When InSb2S4Cl (C2/m) is calculated with r2SCAN+rVV10, the volume is 24.3 Å³ per atom. As measured, it has a volume of 24.32 Å³/atom (293 K, diffraction).
When K₂Li₃LuO₄ (P-1) is calculated with DFT-HSE06, the calculated least direct gap is 4.96 eV.
When Mn₃As₂ (P-3m1) is calculated with DFT-HSE06, the calculated least direct gap is 1.55 eV.
We ran r2SCAN, from the optical spectrum on ThSi2 (P6/mmm) and found that its plasma energy of the free electrons is 5.54 eV.
We ran DFT-r2SCAN on NaSnAs (Pca2₁) and found that its net magnetic moment is 0.00 μB per atom.
We ran r2SCAN+rVV10 on Nb₅B₈Cl₂ (Immm) and found that its spin polarisation of the current, negative for the minority spin is 0.0 %, its root-mean-square Fermi velocity is 5.58 10⁵ m/s, its lowest plasma frequency of any direction is 0.62 eV, its resistivity times mean free path is 13.7 10⁻¹⁶ Ω m², its resistivity times mean free path, along the best axis is 8.3 10⁻¹⁶ Ω m² and its resistivity times mean free path, along the worst axis is 576.8 10⁻¹⁶ Ω m².
We ran vdW-DF3-opt2 on LiBrO₃·H₂O (P1) and found that its formation energy is -0.84 eV per atom.
We ran r2SCAN+rVV10 on InAlTe₂ (Pmn2₁) (remark: without LO-TO splitting) and found that its highest zone-center phonon frequency is 332 cm⁻¹.